DFT results

WC2 (tungsten carbide) [R-3m, No. 166]
functional: vdW-DF3-opt1
near-Fermi-level density of states (DOS, window half-width ≈ 0.4 eV): 0.289 states/eV per atom

La2Au8InAg [P-4m2], 1 + 1 superlattice
functional: r2SCAN
formation energy: -0.51 eV atom⁻¹

NbCoSi (niobium cobalt silicide) [F-43m, No. 216]
functional: evGW@r2SCAN
calculated band gap: 0.77 eV

BaCaSi4 (barium calcium silicide) [P6/mmm, No. 191], superlattice with 1/1 periodicity
functional: rSCAN
near-Fermi-level density of states (DOS, window half-width ≈ 0.4 eV): 0.470 states/eV per atom

SnPbBiSbO4Cl2 [Amm2], 1 + 1 superlattice
functional: LDA
remark: doubtful
hole effective mass mh* harmonically averaged over directions: 1.666 m₀

Ga3AgAsPSe2 [Pm, No. 6], superlattice with 2/2 periodicity
functional: HSE06
atomic volume: 23.3 Å³/atom

CaUSi4 (calcium uranium silicide) [Pmma, No. 51], superlattice with 2/2 periodicity
functional: PET-OMat-S (machine-learned potential)
remark: not the ground state
bulk modulus B: 83 GPa

intermetallic TaNbNi3 [P21/m, No. 11], superlattice with 2/2 periodicity
functional: r2SCAN
density ρ: 11.06 g/cm³
⟨dNN⟩: 2.578 Å
cell parameter a: 6.308 Å
unit cell dimension b: 3.150 Å
unit cell dimension c: 13.59 Å
β (conventional cell): 90.01 degrees

intermetallic TiNbAl2 [P4/mmm, No. 123], superlattice with 2/2 periodicity
functional: BEEF-vdW
remark: doubtful
Hill-averaged shear modulus GH: 67.46 GPa
ν_VRH: 0.279
polycrystalline P-wave velocity: 6.700 km s⁻¹
vt (polycrystal): 3.710 km s⁻¹
Debye temperature (elastic): 483.4 K

Cu3Au-type Pt3Cr
functional: MS-B86bl
net spin moment: 0.70 μ_B/atom
experiment: saturation moment per atom = 0.545 μB (Cu3Au type, 0 K, ordered state)

CsNiCl3-type cesium cadmium tribromide
functional: HSE06
atomic volume: 36.5 Å³/atom
experiment: CsCdBr3 (P63mc): volume = 34.87 Å³/atom (293 K, diffraction)

NiAs-type scandium monotelluride
functional: r2SCAN
calculated band gap: 0.00 eV